Simulation summary

GeNiRuSi (#31); PBEsol; cell volume per atom: 13.2 Å3/atom
rock-salt CTa; PBE; cell volume per atom: 11.1 Å3/atom; vs experiment: volume = 11.04 Å³/atom (diffraction)
Rb$_{3}$GdO$_{3}$ (rubidium gadolinium oxide) (#217); PBE+U; cell volume per atom: 26.8 Å3/atom
SrLaGaO$_{4}$ (strontium lanthanum gallium oxide) (#107); PET-OMat-S+D3(BJ) (machine-learned potential); cell volume per atom: 13.4 Å3/atom
NbTiMoN$_{3}$ (niobium titanium molybdenum nitride) (#38), (001) plane strained biaxially by +1.6%; optB88-vdW; cell volume per atom: 10.5 Å3/atom
NbVO$_{5}$ (niobium vanadium oxide) (#8), (001) plane strained biaxially by +1.6%; PET-OMat-S (machine-learned potential); cell volume per atom: 14.0 Å3/atom
NaBiS2 (C2/m); PBEsol; cell volume per atom: 23.5 Å3/atom
CdZnSi2O6 (R3); r²SCAN; cell volume per atom: 9.8 Å3/atom
2H-CSi (#186), (0001) plane strained biaxially by -1%; Tersoff (force field); cell volume per atom: 9.9 Å3/atom; vs experiment: unstrained CSi (P63mc): volume = 10.34 Å³/atom (diffraction)
γ-N$_{5}$P$_{3}$ (#44), -3.6% axial strain in the [001] direction; optB88-vdW; cell volume per atom: 9.2 Å3/atom; vs experiment: unstrained N5P3 (Imm2): volume = 9.25 Å³/atom (diffraction)
Ru$_{4}$Pt intermetallic (#164), (0001) plane strained biaxially by -1%; PBE; cell volume per atom: 14.0 Å3/atom
CuGaS$_{2}$ (copper gallium sulfide) (#166), (0001) plane strained biaxially by +1.5%; PBEsol; cell volume per atom: 15.5 Å3/atom; vs experiment: unstrained CuGaS2 (I-42d): volume = 18.72 Å³/atom (diffraction)
In3GaSe4 (Pm), -2.4% uniaxial strain along [100]; PBE+D3(BJ); cell volume per atom: 27.8 Å3/atom
stishovite (SiO2) (P42/mnm), at 3 GPa; rigid-ion Morse (force field); cell volume per atom: 8.3 Å3/atom; vs experiment: SiO2 (P42/mnm) at ambient pressure: volume = 7.75 Å³/atom (diffraction)
α-CNa$_{2}$O$_{3}$; r²SCAN; cell volume per atom: 12.0 Å3/atom; vs experiment: CNa2O3 (C2/m): volume = 11.52 Å³/atom (diffraction)
H$_{2}$KLiTe$_{2}$ (#6), +1.6% axial strain in the [001] direction; PBE; cell volume per atom: 29.2 Å3/atom
Al$_{2}$In$_{2}$N$_{3}$P (#25); PET-OMAD-S (machine-learned potential); cell volume per atom: 14.8 Å3/atom
GeO$_{8}$Si$_{3}$ (#149), P312 ordering, 38% unlike pairs; r²SCAN; cell volume per atom: 16.1 Å3/atom
ZrTiSi2 (P21/m), +1% biaxial strain in the (100) plane; PBEsol; cell volume per atom: 16.2 Å3/atom
Ge$_{5}$Si$_{9}$ (#44); PET-OMat-S (machine-learned potential); cell volume per atom: 21.5 Å3/atom
Ge$_{3}$O$_{8}$Si (#71), (001) plane strained biaxially by -1.5%; PBE+D3(BJ); cell volume per atom: 9.0 Å3/atom
Ba2ZrTiO6 (Fm-3m); r²SCAN; cell volume per atom: 13.8 Å3/atom
ZrTiO$_{4}$ (zirconium titanium oxide) (#8); LDA; cell volume per atom: 13.0 Å3/atom
La3Ge2N3O4 (I-4m2); PBE; cell volume per atom: 13.0 Å3/atom
SnSi4C5 (P3m1), +0.75% biaxial strain in the (0001) plane; MACE-MPA-0 (machine-learned potential); cell volume per atom: 11.8 Å3/atom
Ba$_{2}$LaNaO$_{12}$Ti$_{4}$ (#123); PBE; cell volume per atom: 12.4 Å3/atom
Ga5AsSb4 (Imm2), -0.75% uniaxial strain along [100]; MACE-MPA-0 (machine-learned potential); cell volume per atom: 28.5 Å3/atom
ZrAgTeSe (R3m), at 8 GPa; PET-OMAD-S (machine-learned potential); cell volume per atom: 20.7 Å3/atom
Y$_{2}$TaNbO$_{8}$ (yttrium tantalum niobium oxide) (#5), -0.75% axial strain in the [001] direction; PBEsol; cell volume per atom: 12.0 Å3/atom
H$_{6}$LaO$_{6}$Y (#174), (0001) plane strained biaxially by -1.2%; MS2; cell volume per atom: 9.1 Å3/atom
MgZn$_{5}$O$_{6}$ (magnesium zinc oxide) (#146), under 6 GPa; optB88-vdW; cell volume per atom: 11.8 Å3/atom
MgBe2Zn3Se6 (P31m); LDA; cell volume per atom: 20.3 Å3/atom